Computed values

CuFeO2 (No. 12), ε_biax = +1.2% in the (001) plane by MACE-MPA-0 (machine-learned potential) (remark: doubtful) => cell volume per atom 12.0 Å³ per atom; vs lab value: unstrained CuFeO2 (R-3m): volume = 11.41 Å³/atom (diffraction)
InPS (No. 12) by r2SCAN+D3(BJ) => formation energy per atom -0.38 eV atom⁻¹